First-principles data

formula & space group & method & result & lab value \\
\hline
chiolite (Al$_{3}$Na$_{5}$F$_{14}$) & - & optB86b-vdW & formation energy -3.38 eV/atom & formation enthalpy -7580 kJ/mol (298 K, thermochemical tables) \\
hexagonal dipalladium silicide & - & BLYP & volume 15.3 Å³/atom & volume 13.94 Å³/atom (diffraction) \\
Heusler AlTiCo$_{2}$ & Fm-3m & r2SCAN+D3 & formation energy -0.62 eV/atom & formation enthalpy -220 kJ/mol (powder, 298 K, high-temperature direct synthesis calorimetry) \\
Sc$_{5}$Si$_{3}$ & P6$_{3}$/mcm & vdW-DF-cx & formation energy -0.82 eV/atom & formation enthalpy -719.1 kJ/mol (solute-solvent drop calorimetry at 1473 K) \\